Computed values

Calculations on Ba6Zn5O15 (R32) with r2SCAN (remark: doubtful: a missing or small moment may come from starting with too little spin, or none) yield an electronic DOS in a window of about ±0.4 eV centered on the Fermi energy of 1.050 states/eV per atom.
Calculations on tetragonal InTiSc₂ (P4/mmm, tetragonal) with PBEsol yield a C13 of 73.45 GPa, a C33 of 93.24 GPa, a C44 of 78.95 GPa, a Poisson's ratio (Voigt–Reuss–Hill average) of 0.285, a v_L (polycrystal) of 5.128 km s⁻¹ and a shear sound speed (polycrystalline) of 2.813 km s⁻¹.
Calculations on FeCo2Al3 (I4/mmm) (I4/mmm order with 67% unlike pairs) with PBEsol yield a B_0 of 195 GPa.
Calculations on Na2CdBr4 (Cmmm) (-2.25% uniaxial strain along [001], other dimensions held) with Hartree-Fock yield an optical absorption threshold at 10 per micron of 11.51 eV, an optical reflectivity at a wavelength of 589 nm of 4.103 %, a real part of the complex refractive index at 589 nm of 1.508, an extinction coefficient k at 589 nm of 0.000, a real part of the complex refractive index at 193 nm of 1.576 and an extinction coefficient k at 193 nm of 0.000.
Experimentally, MoCaO4 (I41/a) has a band gap of 3.87 eV (powder, optical band gap). Calculations on scheelite-type MoCaO₄ with HSE06 yield a calculated bandgap energy of 5.0 eV.
Calculations on tetragonal Ni₂PtCoSi₄ (I4mm, tetragonal) with r²SCAN+rVV10+SOC yield a cell volume per atom of 12 Å³/atom.
With HSE06, we obtain for Sc2CoSiGe (C2/m) an enthalpy of formation of -0.8 eV per atom.
Calculations on tetragonal NbRuBa₂O₆ (I4/mmm, tetragonal) with PBEsol yield an electronic DOS in a window of about ±0.4 eV centered on the Fermi energy of 0.345 states/eV per atom, a spin polarization near E_F of -41.76 % and a largest local spin magnetic moment μ_spin of 0.583 μB.
Calculations on monoclinic Ti₃S₄Te₂ (C2/m, monoclinic) with EV93 yield an electronic DOS in a window of about ±0.2 eV centered on the Fermi energy of 0.276 states/eV per atom.
With PBEsol, we obtain for tetragonal Na₂H₄InO₄Cl (P4/nmm, tetragonal) a lowest zone-center optical phonon frequency (negative if imaginary) of 53.64 cm⁻¹, a ⟨ε_∞⟩ of 2.611, a directionally averaged long-wavelength refractive index of 1.616 and an optical birefringence (extraordinary minus ordinary) of -0.027.
With r2SCAN, we obtain for CsUAuTe3 (Cmcm) a largest local spin magnetic moment μ_spin of 2.271 μB.
With SevenNet-l3i5 (machine-learned potential), we obtain for MgAu2SnS4 (P-42m) a lowest zone-center optical phonon frequency (negative if imaginary) of -45.33 cm⁻¹.
When unstrained S (native sulfur, Fddd) is measured, the band gap is 2.6 eV (approximate). Calculations on orthorhombic S (Pnnm, orthorhombic) ((001) biaxial strain, ε = +3%) with rev-vdW-DF2 yield a calculated bandgap energy of 2.1 eV.
Calculations on tetragonal Cr₄V₅ (I4/mmm, tetragonal) with PBEsol yield an electronic DOS in a window of about ±0.2 eV centered on the Fermi energy of 0.953 states/eV per atom.
With PBEsol, we obtain for tetragonal MoZr₄N₄ (I4/m, tetragonal) an enthalpy of formation of -1.6 eV per atom.
With r2SCAN, we obtain for orthorhombic WAs (Cmcm, orthorhombic) a calculated density of 13.55 g/cm³, a mean NN distance of 2.574 angstrom, a cell parameter a of 3.265 angstrom, a length of lattice vector b of 9.012 angstrom, a unit-cell edge length c of 12.94 angstrom and an average W-site bond length (first coordination sphere) of 2.613 angstrom.